DFT results

At the r²SCAN level, orthorhombic NaAg7Cr8Zr8S32 [Fmm2, #42] shows a shear modulus of 25 GPa and a Young's modulus of 68 GPa.
At the r²SCAN level, the (110) facet of tetragonal Ta2Au [P4_2/mnm, #136] shows a surface energy of 2.35 J/m².
According to r²SCAN, rhombohedral Ba2Ni2Zn [R-3m, #166] has a volume of 28.9 Å³ per atom.
At the r²SCAN level, orthorhombic TmAcO3 [Pnma, #62] shows a volume of 15.4 Å³ per atom.
At the r²SCAN level, the (130) facet of orthorhombic TiTaSi [Fddd, #70] shows a surface energy of 2.62 J/m².
According to r²SCAN, orthorhombic ScNiB2 [Pnma, #62] has a surface energy of the lowest termination of the easiest face of 1.98 J/m² and a work function of the lowest termination of the easiest face of 2.99 eV.
According to vdW-DF-cx, β-PbO [Pbcm, #57] has a magnetic moment of 0.00 μB per atom.
At the r2SCAN+D4 level, Nb2Se [P4/nmm] (no spin) shows a formation energy of -0.63 eV per atom.
According to r²SCAN, the (111) surface of MgHfCu4 [F-43m] has a surface energy of 1.70 J/m².
At the r2SCAN+rVV10 level, orthorhombic K2AgTaS4 [Fddd, #70] shows a formation energy of -1.18 eV per atom.
At the HSE level, orthorhombic Ni2SiP [Pbca, #61] shows a calculated band gap of 0.00 eV.
According to the study of adsorption in HSE06 (starting from r2SCAN's structures), the (010) facet of orthorhombic La2Ti2O7 [Cmc2_1, #36] has an adsorption energy of OH by HSE06 of 2.32 eV.
According to r²SCAN, interstitial Al in rhombohedral Sc8C4N [R-3m, #166] has a binding energy of one added Al atom of -1.90 eV, a voltage for one added Al atom of -0.63 V, a volume that one added Al atom takes up of 18.9 Å³ and a change of the cell's net moment with one Al atom added of -3.07 μB.
At the r²SCAN level, 2H-SiC [P63mc] (no spin) shows a volume of 10.3 Å³ per atom. Experiment gives SiC (P63mc) a volume of 10.34 Å³/atom (diffraction).
At the r²SCAN level, orthorhombic MoAl2 [Cmcm, #63] shows a bulk modulus of 157 GPa.
At the r2SCAN+DMFT at 600 K, paramagnetic level, spinel LiTi2O4 (double counting: following, kelvin: 600) shows a paramagnet's gap by DMFT of 0.0 eV and a mass enhancement by DMFT of 1.45.